crystal; symmetry; case; measured; functional; remark; result
Cd2Zn3SSe4; C2; (100) surface, 9.1 Å film; -; DFT (r2SCAN); -; ionisation energy 5.68 eV
hexagonal niobium selenide (NbSe₂); P6₃/mmc; nitrogen substituting for selenium (site 1 of 2), 3.12% N-doped; -; DFT (r2SCAN); doubtful: the cells may differ in a second way, such as a distortion that only some of them made, so their differences needn't come from the stated change; N(E) within ~0.4 eV of EF 0.543 states/eV per atom
monoclinic titanium sulfide (TiS₃); P2₁/m; palladium substituting for titanium, on 1 of 8 sublattice sites; -; SOGGA; doubtful: it includes the strain energy of another functional's geometry; energy of substitution 4.43 eV
tetragonal aluminum hafnium niobium oxide (AlHfNbO₆); P4₂nm; neutral vacant niobium site, cell size N_atoms = 36; -; DFT-LDA; -; calculated E_gap (HOMO-LUMO) 0.049 eV
TeSe; P212121; (001) surface, 5.6 Å film; -; DFT (PBEsol); -; surface energy per unit area 0.14 J/m²
monoclinic platinum gallium silicide (Pt₂GaSi); P2₁/m; (001) slab, t_film = 18.7 Å; -; WC; doubtful: it includes the strain energy of another functional's geometry; surface energy per unit area 1.57 J/m²
trigonal magnesium copper arsenide (MgCuAs); P3m1; (112̄0) slab, t_film = 4.1 Å; -; HSE12s; -; electron affinity χ 3.82 eV
tetragonal FeNiCu₂ intermetallic; P4mm; -; -; DFT (r2SCAN); -; volume per atom 11.4 Å3/atom
hexagonal Ti₄GaSn intermetallic; P6̄m2; -; -; DFT (PBEsol); -; N(E) within ~0.4 eV of EF 1.007 states/eV per atom
triclinic SnAg₂BeTe₃S; P1; -; -; DFT (r2SCAN); -; "harmonic mean of the directional hole effective masses 0.259 m_e; BeAg₂SnS₄–BeAg₂SnTe₄ mixing energy (I4̄ endmembers as reference) 17.59 meV atom⁻¹"
Mg5AgSn4; P4/mmm; -; -; DFT (PBEsol); -; N(E) within ~0.2 eV of EF 0.386 states/eV per atom
Li2MnTeO6; C2; -; -; DFT (r2SCAN); -; "harmonic mean of the directional hole effective masses 3.288 m_e; largest local spin magnetic moment μ_spin 2.622 Bohr magnetons"
trigonal Cu₂CaAsP; P3m1; -; -; PBEsol+DMFT; -; "largest long-lived d-shell local moment in the paramagnetic state 0.012 Bohr magnetons; largest instantaneous d-electron local moment 0.406 Bohr magnetons; quasiparticle mass enhancement 1/Z 1.002"
La3AlO; Pm-3m; -; -; DFT (PBEsol); -; N(E) within ~0.4 eV of EF 0.680 states/eV per atom
monoclinic CrTe₂I; C2/m; atomically thin sheet, 1L; -; HSE06+D3(BJ); -; magnetic moment per atom 0.75 Bohr magnetons per atom
trigonal barium rhodium antimonide (Ba₆RhSb₂); P31m; neutral rhodium self-interstitial, cell size N_atoms = 27; -; DFT (PBEsol); -; N(E) within ~0.4 eV of EF 0.701 states/eV per atom
monoclinic rubidium thallium sulfide (RbTlS₅); Cm; neutral vacant thallium site, cell size N_atoms = 28; -; DFT (PBEsol); -; "total magnetic moment per cell 0.999 Bohr magnetons; largest local spin magnetic moment μ_spin 0.145 Bohr magnetons"
iridium rhodium zinc silicide (IrRhZn₄Si₂); -; thin (112̄0)-oriented layer, roughly 8 angstroms thick; -; DFT (PBEsol); -; "unit-cell edge length a 6.980 Å; b lattice parameter 8.182 Å; mean distance to the closest neighbouring atom 2.416 Å; distance between the outermost atomic planes 6.154 Å"
monoclinic strontium calcium oxide (Sr₅CaO₆); C2/m; (010) slab, t_film = 5.4 Å; -; DFT (PBEsol); -; surface energy per unit area 1.36 J/m²
hexagonal zirconium aluminum phosphide (Zr₆Al₂P); P6̄2m; -; -; hybrid DFT (HSE06); -; formation energy per atom -0.71 eV/atom
orthorhombic Cu₂GeSe₃; Cmc2₁; -; Cu2GeSe3 (Cc): formation enthalpy = -0.3004 eV/atom (powder, 298 K, EMF with a solid Cu+ electrolyte); SevenNet-0 (machine-learned potential); -; formation energy per atom -0.25 eV/atom
cubic titanium phosphide (Ti₄P₃); I4̄3d; neutral vacant phosphorus site, cell size N_atoms = 28; -; DFT (PBEsol); -; N(E) within ~0.4 eV of EF 0.634 states/eV per atom
tetragonal rubidium palladium hydride (Rb₂PdH₂); I4/mmm; -; -; DFT (PBEsol); -; "harmonic mean of the directional hole effective masses 1.918 m_e; GH 8.28 GPa; polycrystalline Young's modulus (Hill) 21.24 GPa; elastic stiffness c11 29.30 GPa; elastic stiffness c12 13.77 GPa"
tetragonal ordered Mg₀.₅Hg₀.₅PbP₂; I4̄; -; -; DFT (PBEsol); -; "elastic stiffness c44 32.06 GPa; highest Γ-point phonon frequency of the simulation cell 352.8 1/cm; Voigt-Reuss-Hill Poisson ratio ν_VRH 0.317; longitudinal wave velocity of the polycrystalline aggregate 3.790 km s⁻¹; S-wave velocity of the polycrystalline material 1.964 km s⁻¹; ΘD (elastic) 219.9 K"
tetragonal SrRuSn₃ intermetallic; I4mm; -; -; PET-OMat-S (machine-learned potential); doubtful: the cell is unstable against strain in DFT; "GH 17.29 GPa; polycrystalline Young's modulus (Hill) 47.28 GPa; elastic stiffness c11 85.42 GPa; elastic stiffness c12 38.88 GPa; elastic stiffness c13 51.21 GPa; elastic stiffness c33 82.14 GPa"
MnTe; F-43m; -; MnTe (P63/mmc): volume = 25.08 Å³/atom (diffraction); DFT (PBEsol); -; volume per atom 30.3 Å3/atom
tetragonal Ca₆AuAg intermetallic; I4/mmm; (100) slab, t_film = 10.4 Å; -; optB88-vdW; -; workfunction 2.95 eV
In4AlP3Sb2; I-4m2; Ti substituting for In (next to 4 P), 1 in 12; -; DFT (r2SCAN); -; "calculated maximum gap around the Fermi energy 0.260 eV; calculated E_gap (HOMO-LUMO) 0.260 eV"
hexagonal lanthanum rhodium aluminum germanide (La₃RhAl₃Ge₂); P6̄2m; (101̄0) slab, t_film = 6.2 Å; -; PET-OMat-S (machine-learned potential); -; surface energy per unit area 0.88 J/m²
trigonal Zr₂CuZn₆ intermetallic; P3̄m1; -; -; DFT (r2SCAN); -; N(E) within ~0.2 eV of EF 0.531 states/eV per atom
trigonal Al₃Ga₃P₄As₂; P3m1; neutral vacant phosphorus site (site 1 of 4), cell size N_atoms = 48; -; DFT (r2SCAN); -; "mean outward NN displacement Δr around the defect -0.109 Å; largest displacement of a host atom 0.353 Å"
Al5PSb4; R3m; (11-20) surface, 4.3 Å film; -; hybrid DFT (HSE06); -; calculated band gap 2.19 eV